r²SCAN run on GaAl3PSb2As [Pm] finished: lattice constant a = 6.811 Å, lattice constant b = 4.132 Å, lattice constant c = 7.170 Å, density = 4.116 g/cm³, mean distance to the nearest neighbour = 2.474 Å, β of the conventional cell = 90.06 °
LDA run on Ge4SSeTe2 [C2/m], at 1 GPa finished: lattice constant a = 13.10 Å, lattice constant b = 3.979 Å, lattice constant c = 6.892 Å, density = 6.170 g/cm³, mean distance to the nearest neighbour = 2.748 Å, shortest distance from Se to its first shell of neighbours = 2.758 Å
PBE+U run on Sr3Ti4V2O15 [P1] finished: lattice constant a = 3.862 Å, lattice constant b = 8.651 Å, lattice constant c = 9.460 Å
PBE run on Ba2MgFe4Sn4 [Cmcm] finished: lattice constant a = 11.66 Å, lattice constant b = 7.438 Å, lattice constant c = 12.29 Å
PBEsol run on PtNiGeSi [Pm], +1% biaxial strain in the (100) plane finished: lattice constant a = 5.429 Å, lattice constant b = 3.508 Å, lattice constant c = 5.934 Å, density = 10.42 g/cm³, mean distance to the nearest neighbour = 2.363 Å, shortest distance from Pt to its first shell of neighbours = 2.376 Å
PBEsol run on Mn2Te3 [R-3c] finished: lattice constant a = 6.657 Å, density = 7.433 g/cm³, longest distance from Te to its first shell of neighbours = 2.638 Å
PBE run on BaZrNi8Sn2 [Cmmm], -0.75% uniaxial strain along [100] finished: lattice constant a = 5.072 Å, lattice constant b = 8.978 Å, lattice constant c = 8.338 Å, density = 8.184 g/cm³, mean distance to the nearest neighbour = 2.549 Å, shortest distance from Zr to its first shell of neighbours = 2.762 Å
PBE+D3(BJ) run on TaWMo2S8 [Pmm2] finished: lattice constant a = 3.192 Å, lattice constant b = 11.96 Å, lattice constant c = 5.532 Å, density = 6.390 g/cm³, mean distance to the nearest neighbour = 2.411 Å, shortest distance from S to its first shell of neighbours = 2.406 Å
PBEsol run on rock-salt LaTe [Fm-3m] finished: lattice constant a = 6.390 Å, density = 6.784 g/cm³, mean distance to the nearest neighbour = 3.195 Å; vs experiment: a = 6.41 Å (rock-salt), density 6.68 g/cm³ (cubic, theoretical density)
PBEsol run on ScInAlN3 [I4mm], +1.5% biaxial strain in the (001) plane finished: lattice constant a = 3.197 Å, lattice constant c = 12.98 Å, density = 5.726 g/cm³, mean distance to the nearest neighbour = 2.057 Å, shortest distance from N to its first shell of neighbours = 2.008 Å, longest distance from N to its first shell of neighbours = 2.385 Å
r²SCAN run on ZrTaWN3 [P3m1], at 5 GPa finished: lattice constant a = 3.123 Å, lattice constant c = 7.639 Å, density = 12.82 g/cm³, mean distance to the nearest neighbour = 2.180 Å, shortest distance from W to its first shell of neighbours = 2.146 Å, longest distance from W to its first shell of neighbours = 2.217 Å
PBEsol run on Fe3Co3PtNi5 [Pm], +1.2% uniaxial strain along [001] finished: lattice constant a = 5.022 Å, lattice constant b = 3.489 Å, lattice constant c = 7.986 Å, density = 10.41 g/cm³, mean distance to the nearest neighbour = 2.441 Å, shortest distance from Co to its first shell of neighbours = 2.393 Å
PBE run on SmMn4Co8 [I4/mmm] finished: lattice constant a = 8.386 Å, lattice constant c = 4.550 Å
PBEsol run on TaTi3Si4 [Pmmm], +3% uniaxial strain along [100] finished: lattice constant a = 3.661 Å, lattice constant b = 4.282 Å, lattice constant c = 7.457 Å, density = 6.207 g/cm³, mean distance to the nearest neighbour = 2.605 Å, shortest distance from Si to its first shell of neighbours = 2.587 Å
PBEsol run on Fe2Co3Pt [Cmmm] finished: lattice constant a = 4.104 Å, lattice constant b = 12.16 Å, lattice constant c = 2.803 Å, density = 11.48 g/cm³, mean distance to the nearest neighbour = 2.409 Å, shortest distance from Pt to its first shell of neighbours = 2.485 Å
PBE run on WVO4 [Pmma], +1% uniaxial strain along [100] finished: lattice constant a = 5.866 Å, lattice constant b = 3.947 Å, lattice constant c = 9.073 Å, density = 4.723 g/cm³, mean distance to the nearest neighbour = 1.872 Å, shortest distance from W to its first shell of neighbours = 1.883 Å
r²SCAN run on Ti3MoSi2C6 [C2], +2% biaxial strain in the (001) plane finished: lattice constant a = 10.45 Å, lattice constant b = 4.668 Å, lattice constant c = 6.447 Å, density = 4.125 g/cm³, mean distance to the nearest neighbour = 1.953 Å, shortest distance from Mo to its first shell of neighbours = 1.999 Å
r²SCAN run on Ba2ZrTiO6 [P4/mmm], started as P4/mmm finished: lattice constant a = 5.785 Å, lattice constant c = 4.127 Å, density = 6.130 g/cm³, mean distance to the nearest neighbour = 2.187 Å, shortest distance from Ti to another atom = 1.980 Å
PBE run on Rb2WCl6 [Fm-3m] finished: lattice constant a = 10.17 Å, density = 3.586 g/cm³, mean distance to the nearest neighbour = 2.655 Å; vs experiment: a = 10 Å (K2PtCl6 type, X-ray powder diffraction)
PBE run on LiAgB2Si2 [P-3m1], at 6 GPa finished: lattice constant a = 3.389 Å, lattice constant c = 7.624 Å, density = 4.216 g/cm³, mean distance to the nearest neighbour = 2.206 Å, shortest distance from Ag to its first shell of neighbours = 2.814 Å, longest distance from Ag to its first shell of neighbours = 2.892 Å
PBE+U run on Rb2Sb2Fe2O7 [P-3m1] finished: lattice constant a = 5.972 Å, lattice constant c = 8.706 Å
PBE run on Li3SbS4 [P-43m] finished: lattice constant a = 6.171 Å, density = 1.914 g/cm³, mean distance to the nearest neighbour = 2.436 Å
PBE+D3(BJ) run on LiOH [P4/nmm], +1% biaxial strain in the (001) plane finished: lattice constant a = 3.541 Å, lattice constant c = 4.016 Å, density = 1.579 g/cm³, mean distance to the nearest neighbour = 1.298 Å, shortest distance from H to its first shell of neighbours = 0.970 Å, longest distance from H to its first shell of neighbours = 0.970 Å; vs experiment: unstrained LiOH (red PbO type, P4/nmm): a = 3.546, c = 4.334 Å; unstrained LiOH (tetragonal, P4/nmm): density 1.45 g/cm³
PBE+D3(BJ) run on NbW3S7Se [Cm], +1% uniaxial strain along [100] finished: lattice constant a = 25.03 Å, lattice constant b = 3.207 Å, lattice constant c = 5.557 Å, density = 7.251 g/cm³, mean distance to the nearest neighbour = 2.423 Å, shortest distance from W to its first shell of neighbours = 2.406 Å
PBE run on Ta2Nb4C3 [P-3m1] finished: lattice constant a = 3.131 Å, lattice constant c = 14.95 Å, density = 10.07 g/cm³, mean distance to the nearest neighbour = 2.196 Å
PBE+D3(BJ) run on CuC5N3H4S [P21], -0.5% biaxial strain in the (001) plane finished: lattice constant a = 3.718 Å, lattice constant b = 10.50 Å, lattice constant c = 8.207 Å, density = 2.111 g/cm³, mean distance to the nearest neighbour = 1.234 Å, shortest distance from Cu to its first shell of neighbours = 1.884 Å
PBE run on fcc Ni finished: lattice constant a = 3.519 Å, density = 8.947 g/cm³, mean distance to the nearest neighbour = 2.488 Å; vs experiment: a = 3.52 Å (cubic, 300 K), density 8.9 g/cm³ (cubic, 293 K)
r²SCAN run on Ba3BPO7 [P6_3mc] finished: lattice constant a = 5.521 Å, lattice constant c = 14.70 Å, density = 4.842 g/cm³, mean distance to the nearest neighbour = 1.775 Å; vs experiment: a = 5.49, c = 14.755 Å, density 4.883 g/cm³ (hexagonal, calculated from X-ray cell)
PBE run on NbZr2CN2 [P3m1], at 6 GPa finished: lattice constant a = 3.212 Å, lattice constant c = 7.822 Å, density = 7.495 g/cm³, mean distance to the nearest neighbour = 2.247 Å, mean distance from the Nb site to its 6 nearest neighbours = 2.242 Å
PBE+D3(BJ) run on In2GaTe2S2 [Pm], +2% uniaxial strain along [100] finished: lattice constant a = 7.519 Å, lattice constant b = 4.063 Å, lattice constant c = 13.09 Å, density = 5.143 g/cm³, mean distance to the nearest neighbour = 2.586 Å, shortest distance from Ga to its first shell of neighbours = 2.271 Å
PBE+D3(BJ) run on GeSSe [P3m1] finished: lattice constant a = 3.510 Å, lattice constant c = 5.837 Å, density = 4.896 g/cm³, mean distance to the nearest neighbour = 2.480 Å; vs experiment: GeSSe (α): density 4 g/cm³
PBEsol run on LaAgO2 [R-3m], +2% uniaxial strain along [0001] finished: lattice constant a = 3.771 Å, lattice constant c = 18.55 Å, density = 6.078 g/cm³, mean distance to the nearest neighbour = 2.131 Å, shortest distance from La to its first shell of neighbours = 2.420 Å, longest distance from La to its first shell of neighbours = 2.420 Å